Computed values

* BiCuMg (F-43m), at the lattice parameters of MgCuSn: PBE mean density of states in a window of roughly ±0.2 eV centred on EF 0.167 states/eV per atom, ⟨vF⟩ 8.099 10⁵ m/s
* NiLiOS (R3m), 16 GPa: WC mean density of states in a window of roughly ±0.2 eV centred on EF 0.480 states/eV per atom, ⟨vF⟩ 3.112 10⁵ m/s
* Mo4YN5 (P4/mmm): PBE mean density of states in a window of roughly ±0.2 eV centred on EF 0.724 states/eV per atom
* RePbS2Se2 (P3m1), 1.5 GPa: PBEsol mean density of states in a window of roughly ±0.2 eV centred on EF 0.834 states/eV per atom
* MoNbN2 (Pmm2): PBEsol mean density of states in a window of roughly ±0.2 eV centred on EF 0.389 states/eV per atom
* ReVNb2 (P2/m), +2% strain applied along the [010] axis: PBEsol mean density of states in a window of roughly ±0.2 eV centred on EF 0.766 states/eV per atom, ⟨vF⟩ 4.894 10⁵ m/s, E(ε) − E(0) 4.199 meV atom⁻¹, σ_uniaxial (tensile > 0) 4.139 GPa
* hcp Au (P63/mmc): r²SCAN mean density of states in a window of roughly ±0.2 eV centred on EF 0.285 states/eV per atom, ⟨vF⟩ 13.68 10⁵ m/s
* Hg2AsF (R-3m), at 10 GPa: PBEsol mean density of states in a window of roughly ±0.2 eV centred on EF 0.255 states/eV per atom, ⟨vF⟩ 6.936 10⁵ m/s
* FeCo3 (C2/m): WC mean density of states in a window of roughly ±0.2 eV centred on EF 0.974 states/eV per atom, ⟨vF⟩ 2.952 10⁵ m/s, spin polarisation in the vicinity of the Fermi level -47.28 %, largest local magnetic moment (spin contribution) 2.443 Bohr magnetons
* Zn2Ag3In3 (P-6m2): PBE mean density of states in a window of roughly ±0.2 eV centred on EF 0.307 states/eV per atom
* W2TaS5Se, sheet: LDA mean density of states in a window of roughly ±0.2 eV centred on EF 0.339 states/eV per atom
* BiSb3Se2Te4 (Imm2): PBEsol mean density of states in a window of roughly ±0.2 eV centred on EF 0.598 states/eV per atom
* SnIn5AgCu (P4mm), 0.5 GPa: LDA (remark: doubtful) mean density of states in a window of roughly ±0.2 eV centred on EF 0.357 states/eV per atom
* RhRu4 (I4/mmm): PBEsol mean density of states in a window of roughly ±0.2 eV centred on EF 1.081 states/eV per atom
* NbN (P63mc): r²SCAN mean density of states in a window of roughly ±0.2 eV centred on EF 0.256 states/eV per atom, ⟨vF⟩ 3.177 10⁵ m/s, modulus of rigidity (Hill average) 52.67 GPa, polycrystalline Young's modulus (Hill) 147.2 GPa, E − E(P63/mmc) 412.5 meV atom⁻¹, Poisson's ratio (Hill) 0.397; vs expt.: NbN (hexagonal epsilon-NbN, P63/mmc): shear modulus = 200.5 GPa (ceramic, 300 K, ultrasonic interferometry), Poisson's ratio = 0.272 (ceramic, 300 K, ultrasonic interferometry); NbN (ε, hexagonal, P63/mmc): Young's modulus = 480 GPa
* L12 Sn3La: PBE (remark: doubtful) mean density of states in a window of roughly ±0.2 eV centred on EF 0.603 states/eV per atom, ⟨vF⟩ 5.615 10⁵ m/s